MgInAlO4 (Imma), -1% uniaxial strain along [001]
functional: PBEsol
lattice constant a: 5.946 Å
lattice constant b: 6.155 Å
lattice constant c: 8.529 Å
density: 4.896 g/cm³
mean distance to the nearest neighbour: 1.974 Å
shortest distance from Al to its first shell of neighbours: 1.909 Å

GaAlN2 (R3m)
functional: PBEsol
shear modulus (Hill average): 111.7 GPa
Young's modulus (Hill average): 281.4 GPa
elastic constant C11: 383.0 GPa
elastic constant C12: 119.8 GPa
elastic constant C13: 84.62 GPa

NaLiNb2O6 (R3)
functional: PBE
calculated smallest direct gap: 3.272 eV

Bi3SbSe3Te3 (R3m)
functional: PBE+D3(BJ)
volume: 30.2 Å³ per atom

Ta6Cr7 (R-3m)
functional: PBE
formation energy: -0.08 eV per atom

Au2Ag2In (P3m1), in the Au2Cu2In lattice
functional: PBEsol
density of states within about 0.2 eV of the Fermi level: 0.247 states/eV per atom

La2ScAlO6 (R-3)
functional: HSE03
calculated smallest direct gap: 5.953 eV

SnGeSb2S5 (R3m)
functional: rev-vdW-DF2
density of states within about 0.2 eV of the Fermi level: 0.116 states/eV per atom

zinc-blende SiGe
functional: B3LYP
calculated band gap: 1.76 eV
experimental value: Si0.5Ge0.5 (alloy, amorphous): optical gap = 1.45 eV (film, hydrogenated a-Si,Ge:H, about 50 at.% Ge, glow discharge, Tauc plot)

Al2B2N3As (Amm2)
functional: MACE-MPA-0 (machine-learned potential)
remark: without LO-TO splitting
highest zone-center phonon: 1106 cm⁻¹

Cs4GaPCl12 (R-3m)
functional: PBEsol
volume: 29.7 Å³ per atom

cubic indium oxide, -3% biaxial strain parallel to (001)
functional: PBEsol
remark: doubtful: two programs disagree under PBEsol
energy relative to the unstrained cell: 19.09 meV/atom

Mo2Se3Te (P3m1), -1.5% biaxial strain in the (0001) plane
functional: LDA
calculated band gap: 0.58 eV
experimental value: Mo2Se3Te (alloy, P63/mmc): optical gap = 1.42 eV (1 layer, photoluminescence peak)

Al2PAs (P-4m2)
functional: GFN1-xTB (tight binding)
volume: 21.4 Å³ per atom

MgGaAlO4 (Imma), +2% biaxial strain parallel to (001)
functional: PBE
electron effective mass: 0.32 electron masses

InAuP2 (P-4m2)
functional: revTPSS
volume: 21.8 Å³ per atom

cubic germanium monosulfide (Fm-3m)
functional: MACE-MPA-0 (machine-learned potential)
remark: doubtful: it includes the strain energy of another functional's geometry
formation energy: -0.20 eV per atom
experimental value: GeS (orthorhombic, Pnma): formation enthalpy = -69 kJ/mol

RuRhCo2 (Cmmm)
functional: PBEsol
longest distance from Co to its first shell of neighbours: 2.585 Å

InGa3Se3S (P3m1), at a pressure of 4.5 GPa
functional: rev-vdW-DF2
hole mass (harmonic mean over directions): 0.166 m_e

WSe2 (tungsten diselenide), 2D sheet, in-plane εxx = εyy = +2%
functional: PBE
electron affinity: 3.87 eV

SrZrO3 (strontium zirconate) (P4mm), at a pressure of 3 GPa
functional: PBE0@PBE
calculated smallest direct gap: 6.328 eV

Zr2AlN MAX phase, +2.4% biaxial strain parallel to (0001)
functional: PET-MAD-S 1.6 (machine-learned potential)
volume: 17.0 Å³ per atom

Rb6ClBr5 (C2/m)
functional: SevenNet-l3i5 (machine-learned potential)
formation energy: -1.81 eV per atom

SnSi4Ge5 (I-4), [001] axis strained uniaxially by -0.5%
functional: optB86b-vdW
calculated smallest direct gap: 1.127 eV